Q: What does r2SCAN+rVV10 give for NaY2Po3 (P-3m1)?
A: The volume per atom is 32.5 Å3/atom.

Q: What does r2SCAN give for LiCu3S2 (Pn-3m)?
A: The volume per atom is 14.1 Å3/atom.

Q: What does r2SCAN+rVV10 give for Ca3Mg2Au2P4 (P-3m1)?
A: The volume per atom is 20.9 Å3/atom.

Task: estimate the r2SCAN+rVV10 result for Cu2O (Pn-3m).
Answer: volume per atom 12.6 Å3/atom
In the lab, it shows a volume of 12.97 Å³/atom (diffraction).

Task: estimate the r2SCAN result for RbLiGeO3 (P21).
Answer: volume per atom 15.4 Å3/atom

Q: What does r2SCAN give for ReAl (P4/nmm)?
A: The volume per atom is 14.1 Å3/atom.

Task: estimate the r2SCAN+rVV10 result for NaBBr4 (I-42m).
Answer: volume per atom 27.1 Å3/atom

Q: What does r2SCAN give for Li3BaZn (R-3m)?
A: The volume per atom is 27.1 Å3/atom.

Q: What does r2SCAN give for LaRu (Pnma)?
A: The volume per atom is 25.6 Å3/atom.

Task: estimate the HSE06 result for SrPb3Ti4O12 (I4mm).
Answer: volume per atom 13.5 Å3/atom

Task: estimate the r2SCAN+rVV10 result for defect chalcopyrite CdIn2Se4 (I-4).
Answer: volume per atom 28.6 Å3/atom

Task: estimate the r2SCAN+rVV10 result for delafossite AgLuO2 (R-3m).
Answer: volume per atom 15.4 Å3/atom

Q: What does PBEsol give for Zr3HgN (Pm-3m)?
A: The volume per atom is 17.6 Å3/atom.

Q: What does r2SCAN+rVV10 give for Tl2I3Br (C2/m)?
A: The volume per atom is 37.2 Å3/atom.

Q: What does r2SCAN give for Zr3Rh2 (P63mc)?
A: The volume per atom is 19.3 Å3/atom.

Q: What does r2SCAN+rVV10 give for Zr2SbN (P63/mmc)?
A: The volume per atom is 17.3 Å3/atom.

Q: What does r2SCAN+D4 give for Ga2IBr (Amm2)?
A: The volume per atom is 29.6 Å3/atom.

Q: What does PBEsol give for Li2ScIn (Fm-3m)?
A: The volume per atom is 17.5 Å3/atom.

Q: What does r2SCAN give for LaNi3Pt2 (Cmmm)?
A: The volume per atom is 15.8 Å3/atom.

Task: estimate the r2SCAN+rVV10 result for tetragonal TlInTe2 (I4/mcm).
Answer: volume per atom 33.0 Å3/atom
When it is measured, the volume is 32.38 Å³/atom (diffraction).

Q: What does r2SCAN+U give for Li2Co5AlO8 (Immm)?
A: The volume per atom is 9.2 Å3/atom.

Task: estimate the r2SCAN result for GeHSeF (P21).
Answer: volume per atom 18.7 Å3/atom

Task: estimate the r2SCAN result for ZrO2 (P21/m).
Answer: volume per atom 11.8 Å3/atom
Measurements on ZrO2 (P21/c) find a volume of 11.70 Å³/atom (diffraction).

Q: What does r2SCAN give for Sn5P3F2 (R-3m)?
A: The volume per atom is 22.5 Å3/atom.